GGA-PBEsol run on CoPd₂Pt₂ in No. 139 finished: computed band gap = 0.00 eV
HSE run on (0 1 0) MnPdTe₄ surface in No. 12, t_film = 6.0 Å finished: computed band gap = 0.00 eV
GGA-PBEsol run on (1 0 0) Ba₂Ca₃Sr₂ surface in No. 2, t_film = 7.7 Å finished: computed band gap = 0.00 eV
HISS run on (1 1 0) CoGaMnNb surface in No. 216, t_film = 6.2 Å finished: computed band gap = 0.00 eV
HISS run on TaNb4Ru5 in P4/m finished: computed band gap = 0.00 eV
HSE run on Ga2BiSb in P-4m2 finished: computed band gap = 0.00 eV
HSE run on (1 0 0) BCPdY surface in No. 129, t_film = 5.6 Å finished: computed band gap = 0.00 eV
r²SCAN run on (1 1 0) Ag₂GeS₄Si surface in No. 31, t_film = 10.3 Å finished: computed band gap = 2.27 eV
PBEsol+DMFT run on (1 1 0) Al₂MnTi surface in No. 123, t_film = 3.9 Å finished: computed band gap = 0.00 eV
HSE06+D3 run on HNbS₂ in No. 160, sheet, 3 ML finished: computed band gap = 2.62 eV
HSE03 run on (112̄0) AsTe₂Tl surface in No. 160, t_film = 8.3 Å finished: computed band gap = 1.25 eV; vs measured: bulk AsTe2Tl (amorphous): optical gap 0.62 eV (300 K)
HSE run on As₄Ga₃In₃P₂ in No. 6 finished: computed band gap = 1.02 eV
HSE06+D3(BJ) run on HISeZr in No. 160 finished: computed band gap = 2.26 eV
HSE run on (1 0 0) Ni₅O₈ surface in No. 12, t_film = 13.5 Å (remark: not the ground state) finished: computed band gap = 2.04 eV
HSE run on (0 1 0) B₄Zr₃ surface in No. 71, t_film = 8.8 Å finished: computed band gap = 0.00 eV
r²SCAN run on Ba2PtNi in R3m finished: computed band gap = 0.00 eV
r2SCAN+rVV10 run on Au₃Ca₈Pd₃Zn₂ in No. 42 finished: computed band gap = 0.00 eV
DFT-LDA run on (1 1 0) As₆CoPd surface in No. 12, t_film = 8.9 Å finished: computed band gap = 0.00 eV
r²SCAN run on iron (Fe), (0001) film, about 8 Å thick, with silver in place of the outermost iron finished: computed band gap = 0.00 eV
GGA-PBEsol run on AuC₂SV₄ in No. 187 finished: computed band gap = 0.00 eV
HSE run on InNY₃ in No. 221 finished: computed band gap = 0.00 eV
DFT-LDA run on (0 1 0) C54 Al₂Ru surface, t_film = 8.0 Å finished: computed band gap = 0.00 eV; vs measured: bulk Al2Ru (Fddd): band gap 0.3 eV (polycrystal, 95% dense, Arrhenius fit of resistivity above 500 K)
BLYP run on Ca3Al2Ge4 in C2/m finished: computed band gap = 0.00 eV
GGA-PBEsol run on (1 1 1) MoW surface in No. 227, t_film = 14.5 Å finished: computed band gap = 0.00 eV
QSGW run on K₂PbSe₄Sn₂ in No. 12 finished: computed band gap = 1.58 eV
mBEEF run on MoNi₂Pt in No. 139 finished: computed band gap = 0.00 eV
HSEsol run on Hf₂In in No. 11 finished: computed band gap = 0.00 eV
DFT-LDA run on AgZn₂ in No. 194 finished: computed band gap = 0.00 eV
DFT-LDA run on Au₂Ge₃Sr₂ in No. 63 finished: computed band gap = 0.00 eV
HLE17 run on Ba2SrAg in Pnma, (010) surface, 11.1 Å film finished: computed band gap = 0.00 eV
DFT-LDA run on V4Mo in R-3m finished: computed band gap = 0.00 eV
HSE run on (112̄0) As₂Li₃Y surface in No. 164, t_film = 12.6 Å finished: computed band gap = 1.17 eV